Computed values

SevenNet-0 (machine-learned potential) gives α-Ca (-2% uniaxial strain along [001]) an atomic volume of 42.0 Å³/atom. In the lab, unstrained Ca (Fm-3m) shows a volume of 43.63 Å³/atom (299 K, diffraction).
DFT-PBEsol predicts that Cl2Sr (Pnnm) (remark: doubtful: two programs disagree under PBEsol) has an atomic volume of 32.5 Å³/atom. When Cl2Sr (Fm-3m) is measured, the volume is 28.23 Å³/atom (diffraction).
SevenNet-0 (machine-learned potential) gives NiRuSi4 (P4/mmm) an atomic volume of 14.3 Å³/atom.
MACE-MPA-0 (machine-learned potential) predicts that GeO8SiSn2 (Cmmm) (+1.2% uniaxial strain along [001]) has an atomic volume of 10.7 Å³/atom.
DFT-PBE gives AlGaInN3 (Cm) (-1.2% biaxial strain in the (010) plane) an atomic volume of 12.5 Å³/atom.
GFN1-xTB (tight binding) gives W4SeS7 (Cm) (-0.8% biaxial strain in the (100) plane) an atomic volume of 17.0 Å³/atom.
GFN1-xTB (tight binding) predicts that Ge3SiSn2 (P3m1) (-1% biaxial strain in the (0001) plane) has an atomic volume of 26.0 Å³/atom.
revPBE+D3(BJ) gives stannite Cu2S4SnZn an atomic volume of 19.3 Å³/atom. As measured, Cu2S4SnZn (I-4) has a volume of 20.02 Å³/atom (293 K, diffraction).
DFT-PBEsol predicts that MgAl2O4 spinel (Fd-3m) has an atomic volume of 9.5 Å³/atom. In experiments on it, the volume is 9.42 Å³/atom (diffraction).
GFN1-xTB (tight binding) gives zinc-blende AlAs (F-43m) (+0.5% biaxial strain in the (001) plane) an atomic volume of 21.8 Å³/atom. When unstrained AlAs (F-43m) is measured, the volume is 22.67 Å³/atom (diffraction).
r2SCAN+rVV10 predicts that RuSi2 (Fm-3m) has an atomic volume of 14.9 Å³/atom.
DFT-PBE gives Al16Hf3Sr3 (C2/m) (-3% biaxial strain in the (001) plane) an atomic volume of 20.3 Å³/atom.
MACE-MPA-0 (machine-learned potential) gives Lu4O4Se4Zr (C2/m) an atomic volume of 18.9 Å³/atom.
DFT (LDA) gives B2NAs (Cm) an atomic volume of 10.4 Å³/atom.
DFT-PBEsol gives CdMgSe4Zn2 (Cm) an atomic volume of 24.8 Å³/atom.
PBE+D3(BJ) gives Mo2S6W (Cm) (-1.5% biaxial strain in the (001) plane) an atomic volume of 16.9 Å³/atom.
revPBE predicts that BaCaO6Ti2 (P4/mmm) has an atomic volume of 12.6 Å³/atom.
DFT-PBEsol predicts that CoGeMnSi (P21) (+1% biaxial strain in the (001) plane) has an atomic volume of 11.8 Å³/atom.
DFT-PBEsol gives rock-salt CrN (Fm-3m) (remark: not the ground state) an atomic volume of 8.3 Å³/atom. In experiments on it, the volume is 8.92 Å³/atom (diffraction).
MACE-MPA-0 (machine-learned potential) predicts that Al8As4NP3 (R3m) has an atomic volume of 20.3 Å³/atom.
DFT (LDA) predicts that wurtzite GaN (P63mc) (+2% uniaxial strain along [1-100]) has an atomic volume of 11.6 Å³/atom. In the lab, unstrained GaN (P63mc) shows a volume of 11.52 Å³/atom (diffraction).
PET-OMAD-S (machine-learned potential) predicts that AsClLi2 (P-6m2) (at 6 GPa) has an atomic volume of 15.6 Å³/atom.
RPBE gives NiPtSi2 (P4mm) an atomic volume of 13.6 Å³/atom.
AM05 predicts that AlCu2GaO4 (P-3m1) has an atomic volume of 10.5 Å³/atom.